SnSr3I8 (R-3m) by HSE06 -> calculated E_gap 2.45 eV
Fe2CsP2 (I4/mmm) by r²SCAN+rVV10 -> mean atomic volume 21.5 Å³ per atom
Sr10Al2ClF25 (Fd-3m) by HSE06 -> calculated E_gap 8.30 eV
GaCaSrSbO6 (R3) by r2SCAN -> mean atomic volume 11.9 Å³ per atom
AlTi2B2 (P-6m2) by r2SCAN -> ΔE_f -0.83 eV atom⁻¹
Co2Se2ICl (Pmm2) by r²SCAN+rVV10 (remark: the magnetic order is undecided) -> net magnetic moment μ 0.01 Bohr magnetons per atom
YbLa (Pm-3m) by r2SCAN -> mean atomic volume 36.5 Å³ per atom
AuBaLiSb2 (P4/nmm) by r2SCAN -> net magnetic moment μ 0.00 Bohr magnetons per atom
2H-NbLiS2 by r2SCAN -> total (electronic + ionic) dielectric constant 14.7
CaSb2S3I2 (C2/m) by r²SCAN+rVV10 -> ΔE_f -0.85 eV atom⁻¹
Sr3CaPd (Pm-3m) by r2SCAN -> net magnetic moment μ 0.00 Bohr magnetons per atom
Hf2Ge2SbTe (P4mm) by r2SCAN -> net magnetic moment μ 0.00 Bohr magnetons per atom
GeNb3Se3 (P6_3/m) by PBEsol -> smallest principal value of the plasma frequency tensor 1.40 eV, ω_p (maximum over directions) 2.44 eV, root mean square Fermi velocity 2.76 10⁵ m/s, ρλ product 43.7 10⁻¹⁶ Ω m², ρ_0λ along the optimal transport axis 26.0 10⁻¹⁶ Ω m², ρλ figure of merit along the least favorable axis 66.1 10⁻¹⁶ Ω m²
Ti3In4 (I4/mmm) by r2SCAN -> net magnetic moment μ 0.00 Bohr magnetons per atom
Re2Si (Pnma) by r2SCAN -> volumetric mass density 16.12 g/cm^3, energy relative to the most stable decomposition products 19 meV/atom, cohesive energy 6.82 eV atom⁻¹, density of states at the Fermi level 0.52 per eV per atom
NiRb2F6 (Fm-3m) by r2SCAN (remark: without LO-TO splitting) -> highest phonon wavenumber at q = 0 (without LO–TO splitting) 646 cm-1
TaTiNaS4 (P2/m) by r2SCAN -> mean atomic volume 20.4 Å³ per atom
K4S3Cl2 (Pnma) by r²SCAN+rVV10 -> mean atomic volume 28.4 Å³ per atom
Mg2Pt3Al (P4/mmm) by r2SCAN -> net magnetic moment μ 0.00 Bohr magnetons per atom
TaKN2 (Cm) by HSE06 -> calculated minimum direct band gap 3.12 eV; vs experimental value: TaKN2 (Pbca): band gap 2.5 eV (powder, diffuse reflectance)
BeCsF3 (Cmc2_1) by HSE06 -> calculated E_gap 8.91 eV
Ce2LiHO3 (Immm) by r2SCAN -> ΔE_f -2.74 eV atom⁻¹
Bi3Pt2 (P6_3/mmc) by r²SCAN+rVV10 -> volumetric mass density 13.72 g/cm^3, energy relative to the most stable decomposition products 73 meV/atom, cohesive energy 4.18 eV atom⁻¹, density of states at the Fermi level 0.45 per eV per atom
AlAg3 (Fm-3m) by r2SCAN -> net magnetic moment μ 0.00 Bohr magnetons per atom
Zn2BaP2 (I4/mmm) by HSE06 -> ΔE_f -0.79 eV atom⁻¹
rock salt TbSe (Fm-3m) by PBEsol -> direction-averaged CLTE (PBEsol, full QHA, T = 300 K) 13.3 ×10⁻⁶ K⁻¹, proportion of the expansion from γ > 0 modes offset by γ < 0 modes at 300 K in PBEsol 0.0 %
CuSr (P6_3/mmc) by r²SCAN+rVV10, from the Fermi surface -> direction-averaged plasma frequency 3.93 eV
HgAg6S7 (R3) by r2SCAN -> ΔE_f -0.04 eV atom⁻¹
MoNbIn3S4 (P3m1) by r²SCAN, from the optical spectrum -> free-carrier plasma frequency ω_p 4.90 eV
MgBr2O4 (P2_1/c) by r2SCAN -> ΔE_f -0.61 eV atom⁻¹
RuMgSc2 (Fm-3m) by r2SCAN -> volumetric mass density 4.79 g/cm^3, energy relative to the most stable decomposition products 122 meV/atom, cohesive energy 4.32 eV atom⁻¹, density of states at the Fermi level 0.66 per eV per atom
Pb2Pt (I4/mcm) by r2SCAN -> net magnetic moment μ 0.00 Bohr magnetons per atom